{"formula": "zircon-type lutetium orthovanadate", "sg": "I41/amd", "case": "-3% (001) biaxial strain", "lab value": "unstrained LuVO4 (I41/amd): band gap = 3.76 eV (optical absorption)", "xc": "DFT-HSE06", "calculated smallest valence-to-conduction band gap at the same k-point [eV]": 4.533, "hole effective mass mh* harmonically averaged over directions [m_e]": 3.882, "energy relative to the unstrained structure [meV per atom]": 21.30, "direction-averaged in-plane stress σip (positive for tension) [GPa]": -9.218}
{"formula": "SO3 (sulphur trioxide)", "sg": "P-421c", "xc": "HSE06+D3(BJ)", "calculated smallest valence-to-conduction band gap at the same k-point [eV]": 7.590, "optical transition energy (median) [eV]": 13.44}
{"formula": "Sr2MgTe3", "sg": "P-3m1", "xc": "DFT-HSE06", "calculated smallest valence-to-conduction band gap at the same k-point [eV]": 2.843, "shear modulus (VRH average) [GPa]": 20.88, "VRH-averaged elastic modulus E [GPa]": 53.14, "elastic stiffness coefficient c11 [GPa]": 62.01, "elastic stiffness coefficient c12 [GPa]": 26.96, "elastic stiffness coefficient c13 [GPa]": 26.41}
{"formula": "PbZrP2O8", "sg": "C2/m", "xc": "DFT-HSE06", "calculated smallest valence-to-conduction band gap at the same k-point [eV]": 5.951, "hole effective mass mh* harmonically averaged over directions [m_e]": 1.440}
{"formula": "C4H12I4N2", "sg": "P-1", "case": "at 3 GPa", "xc": "M06-2X", "calculated smallest valence-to-conduction band gap at the same k-point [eV]": 5.040}
{"formula": "anti-CdCl2-type caesium oxide", "lab value": "smallest direct gap = 2.2 eV (powder, 4.2 K, optical absorption)", "xc": "DFT-r2SCAN", "calculated smallest valence-to-conduction band gap at the same k-point [eV]": 1.841}
{"formula": "C5FeO5", "sg": "C2/c", "case": "+2.4% (100) biaxial strain", "xc": "optB88-vdW", "calculated smallest valence-to-conduction band gap at the same k-point [eV]": 3.659}
{"formula": "C5H7N11O6", "sg": "P-1", "case": "at 0.5 GPa", "xc": "DD-PBE0", "calculated smallest valence-to-conduction band gap at the same k-point [eV]": 4.397}